Calculations on Ag2CuVTe4 (P-42m) with r²SCAN yield an atomic volume of 30.3 Å³/atom. With HSE, we obtain for Na2InGaH4 (Amm2) (+2.4% uniaxial strain along [001]) an atomic volume of 16.8 Å³/atom. With GGA-PBEsol, we obtain for rhombohedral NbTaAgLiO<sub>6</sub> (R3, rhombohedral) an average high-frequency dielectric constant of 6.173, a long-wavelength index of refraction (isotropic average) of 2.485 and a birefringence (n<sub>e</sub> − n<sub>o</sub>) of -0.056. Calculations on monoclinic WBaO<sub>4</sub> (P2<sub>1</sub>/m, monoclinic) with GGA-PBEsol yield a Hill shear modulus of 44.07 GPa, a VRH Young's modulus of 105.8 GPa, a ΔE (vs. I41/a phase) of 46.92 meV atom⁻¹, a VRH Poisson's ratio of 0.201 and a v<sub>L</sub> (polycrystal) of 4.000 km/s. Calculations on cubic ZnCuAuHf (F-43m, cubic) with GGA-PBEsol yield a formation energy per atom of -0.32 eV/atom. With PET-OMat-S (machine-learned potential), we obtain for Ta4SiCN2 (Pmm2) a Hill shear modulus of 102.3 GPa, a VRH Young's modulus of 269.7 GPa, a VRH Poisson's ratio of 0.319, a v<sub>L</sub> (polycrystal) of 5.418 km/s, an aggregate shear-wave velocity V<sub>S</sub> of 2.796 km/s and a θ<sub>D</sub> from elastic constants of 400.9 K. With GGA-PBEsol, we obtain for hexagonal Al<sub>3</sub>RuY<sub>3</sub>Si<sub>2</sub> (P-62m, hexagonal) an intrinsic resistivity at 300 K of 46.4 μΩ·cm. Calculations on orthorhombic Zn<sub>2</sub>Mg<sub>3</sub>Ag (Amm2, orthorhombic) with DFT-LDA (remark: without LO-TO splitting) yield an ω<sub>max</sub>(Γ) of 330 cm-1. With PET-OMat-S (machine-learned potential), we obtain for orthorhombic AlAgRuMo<sub>5</sub> (Pmm2, orthorhombic) a lowest zone-center optical phonon frequency (negative if imaginary) of 100.7 cm-1. Measurements on MgInBr3 (Pnma) find a volume of 28.69 Å³/atom (diffraction). With rev-vdW-DF2, we obtain for MgInBr3 (Pm-3m) an atomic volume of 29.4 Å³/atom. Calculations on rhombohedral Bi<sub>2</sub>S<sub>2</sub>Se (R-3m, rhombohedral) (-0.8% strain applied along the [1-100] axis) with r2SCAN+D3(BJ) (remark: without LO-TO splitting) yield an ω<sub>max</sub>(Γ) of 262 cm-1. With SevenNet-l3i5 (machine-learned potential), we obtain for cubic Ga<sub>2</sub>PdF<sub>6</sub> (Fm-3m, cubic) (remark: without LO-TO splitting) an ω<sub>max</sub>(Γ) of 575 cm-1. Calculations on hexagonal InZrY (P6<sub>3</sub>/mmc, hexagonal) with PET-OMat-S (machine-learned potential) yield an elastic constant C<sub>44</sub> of 32.60 GPa, a VRH Poisson's ratio of 0.309, a v<sub>L</sub> (polycrystal) of 4.071 km/s, an aggregate shear-wave velocity V<sub>S</sub> of 2.141 km/s and a θ<sub>D</sub> from elastic constants of 242.4 K. Calculations on triclinic Ga<sub>2</sub>Si<sub>4</sub>O<sub>11</sub> (P-1, triclinic) with rVV10 yield an electron band mass of 0.48 mₑ. Calculations on trigonal GaIn<sub>2</sub>P<sub>3</sub> (P3m1, trigonal) (-2.25% isotropic strain within the (0001) plane) with PBEsol+D3(BJ) yield a computed energy gap of 0.75 eV. With r²SCAN, we obtain for cubic Sc<sub>6</sub>Mg<sub>2</sub>N (Fm-3m, cubic) a compression modulus of 66 GPa. In experiments on PbC2N2S2 (C2/c), the formation enthalpy is 115.06 kJ/mol. Calculations on triclinic PbC<sub>2</sub>N<sub>2</sub>S<sub>2</sub> (P-1, triclinic) with rVV10 yield a formation energy per atom of -0.03 eV/atom. With PET-OMat-S (machine-learned potential), we obtain for tetragonal RhV<sub>8</sub> (I4/mmm, tetragonal) a compression modulus of 188 GPa. Measurements on TaBiO4 (P-1) find a band gap of 2.77 eV (powder, UV-visible diffuse reflectance). With HSE, we obtain for tetragonal TaBiO<sub>4</sub> (I4<sub>1</sub>/a, tetragonal) a computed energy gap of 4.59 eV. With HSE, we obtain for orthorhombic Pb<sub>2</sub>SeTe (Pmm2, orthorhombic) (+1.6% strain applied along the [010] axis) a lowest zone-center optical phonon frequency (negative if imaginary) of -56.23 cm-1. Calculations on cubic InNaFr<sub>2</sub>F<sub>6</sub> (Fm-3m, cubic) with HSE yield a computed energy gap of 7.27 eV. Calculations on 1T-NbS2 (P-3m1) with r2SCAN+rVV10 yield a density of states N(E) averaged over approximately E<sub>F</sub> ± 0.4 eV of 0.517 states/eV per atom. With r²SCAN, we obtain for monoclinic Ta<sub>6</sub>O (C2/m, monoclinic) (-2.4% isotropic strain within the (001) plane) a longest Ta bond length in the first coordination shell of 2.235 Å and a strain perpendicular to the (001) plane of 2.451 %. Calculations on tetragonal CuLiFrPo<sub>2</sub> (I-4m2, tetragonal) with r²SCAN yield a length of lattice vector a of 4.401 Å, a cell length c of 17.00 Å, a theoretical density of 7.176 g/cm^3, a ⟨d<sub>NN</sub>⟩ of 3.014 Å and a mean bond length at the Cu site for 4-fold coordination of 2.754 Å.